Simulation summary

silicon carbide (P6̄m2) / GFN1-xTB (tight binding) / V/N: 16.0 A^3/atom; vs experiment: SiC (R3m): volume 10.33 Å³/atom (diffraction)
NiCrPO₅ (C2/c) / r2SCAN meta-GGA / magnetic moment per atom: 0.00 μB/atom
VSSe, sheet, on the lattice of MoSSe / r2SCAN meta-GGA / electron affinity χ: 5.46 eV
InAlSb₂ (P4̄m2), -1% axial strain in the [100] direction / PBE+D3(BJ) / V/N: 32.0 A^3/atom
YSc₂In₃N₆ (C2/m), biaxially strained by +1.5% in the (010) plane / DFT (PBE) / calculated band gap Eg: 1.70 eV
Co₇Ni (Pmm2), biaxially strained by +1.5% in the (001) plane / r2SCAN meta-GGA / length of lattice vector a: 4.061 Å / unit-cell parameter b: 5.023 Å / c: 4.221 Å / density: 9.089 g/cm^3 / mean nearest-neighbour distance: 2.447 Å / d_min(Ni–first shell): 2.451 Å
w-boron nitride (P6₃mc), biaxially strained by +1.5% in the (0001) plane / PBE+D3(BJ) / lowest optical phonon frequency at Γ (imaginary shown as negative): 471.0 cm-1 / average high-frequency dielectric constant: 4.629; vs experiment: unstrained BN (phase not stated): electronic permittivity 4.5 (optical dielectric constant)
α-manganese sesquioxide (Ia3̄), +1.5% axial strain in the [001] direction / PBE+U / magnetic moment per atom: 1.60 μB/atom
Zr₃S₄Se₂ (P3m1) / SCAN / calculated band gap Eg: 0.74 eV
rubidium aluminate (Fd3̄m), lattice parameters set to CsAlO₂ values / WC / calculated Eg^dir: 3.246 eV
TaNbV₂O₁₀ (Pm) / r2SCAN meta-GGA / length of lattice vector a: 3.974 Å / unit-cell parameter b: 3.713 Å / c: 12.35 Å / density: 4.883 g/cm^3 / mean nearest-neighbour distance: 1.768 Å / conventional unit-cell parameter β: 90.02 deg
Mn₆ZnGeC₂ (P4/mmm) / revPBE / magnetic moment per atom: 0.76 μB/atom
Pb₃HfZr₂O₉ (Cmmm) / PBE0@PBE / calculated Eg^dir: 4.199 eV
PtPdSe4 (P21/c), +2% uniaxial strain along [001] / rev-vdW-DF2 / E(ε) − E(0): 3.894 meV per atom / uniaxial tensile stress (negative in compression): 2.698 GPa
FeNiTe₂ (P3̄m1), biaxially strained by -1.5% in the (101̄0) plane / MACE-MPA-0 (machine-learned potential) / E(ε) − E(0): 3.062 meV per atom / mean biaxial stress (tension positive): -1.817 GPa
ZnCd₂WN₄ (Pc) / GLLB-SC / electron effective mass: 0.69 m_0
HfNbCl₆ (Fm3̄m) / SevenNet-0 (machine-learned potential) / formation energy per atom: -1.27 eV per atom
tetragonal La₂CoO₄ (I4/mmm) / CHGNet 0.3.0 (machine-learned potential) / lowest optical phonon frequency at Γ (imaginary shown as negative): 83.26 cm-1
rubidium niobate (Amm2), lattice parameters set to KNbO₃ values / GW (G₀W₀@PBE) / calculated band gap Eg: 3.08 eV
hcp aluminum (P6₃/mmc) / DFT (PBE) (remark: doubtful) / average vF: 14.94 10⁵ m/s
Ga₄TeSe₃ (P3m1) / PET-OMat-S+D3(BJ) (machine-learned potential) (remark: without LO-TO splitting) / top zone-centre optical mode: 292 cm-1
PdNi₂ (C2/c), biaxially strained by -0.8% in the (010) plane / DFT (PBEsol) / longest Ni–X distance (X = first-shell neighbor): 2.661 Å / strain component in the direction normal to (010): 0.691 %
HfNbO₄ (P4̄m2) / DFT (PBE) / V/N: 10.9 A^3/atom
HfS3 (P21/m), +4.5% biaxial strain in the (001) plane, other dimensions held / r2SCAN+rVV10 (remark: doubtful) / mh* (harmonic average over directions): 0.914 m_0